Simulation summary

| compound | symmetry | system | theory | remark | result | expt. |
|---|---|---|---|---|---|---|
| Ag1 Ge1 Ti6 | P-6m2 | - | r²SCAN | - | ΔE_f -0.18 eV/atom | - |
| Cd2HgZnS4 | R3m | - | r²SCAN | - | calculated energy band gap 1.01 eV | - |
| Ni2 Si1 Zr2 | Immm | - | r²SCAN | - | electronic DOS in a window of about ±0.2 eV centered on the Fermi energy 0.774 states/eV per atom; isotropically averaged Drude plasma energy 3.992 eV; orientation-averaged ρλ product 11.64 10⁻¹⁶ Ω m² | - |
| Mo1 Pt1 S2 Te2 | P3m1 | - | HSE06 | - | calculated energy band gap 0.00 eV | - |
| In2Ga2AsSb2P | Pm | - | PBEsol | - | speed of sound (longitudinal, polycrystalline) 4.119 km/s; polycrystalline transverse sound velocity 2.272 km/s; Debye temperature Θ_D from the average sound velocity 249.8 K | - |
| Co4 Fe1 Mn1 | P6/mmm | uniaxially strained by -1.2% along [0001] | r²SCAN | doubtful | magnetic moment 0.99 Bohr magnetons per atom | - |
| 1T-titanium diselenide | - | - | r2SCAN+D3(BJ) | - | ΔE_f -1.30 eV/atom | - |
| LiNbO3-type magnesium titanate | - | uniaxially strained by -1% along [0001] | DD-r2SCANH | - | calculated energy band gap 5.60 eV | unstrained MgTiO3 (R-3): band gap = 3.7 eV (298 K) |
| C4 Hf1 Nb1 Ta2 | Pmmm | - | SG4 | - | electronic DOS in a window of about ±0.2 eV centered on the Fermi energy 0.308 states/eV per atom | - |
| ordered Si0.5Ge0.125Sn0.375 | R3m | -2% equibiaxial strain in (0001) | PBEsol | - | lowest zone-center optical phonon frequency (negative if imaginary) 28.52 cm⁻¹ | - |
| Pd7Li | Fm-3m | on the lattice of Pd7Ni | PBEsol | without LO-TO splitting | highest Γ-point phonon frequency 349 cm⁻¹ | - |
| NiAs-type magnesium sulfide | - | - | PBEsol | - | volume 17.5 Å³ per atom | MgS (Fm-3m): volume = 17.61 Å³/atom (diffraction) |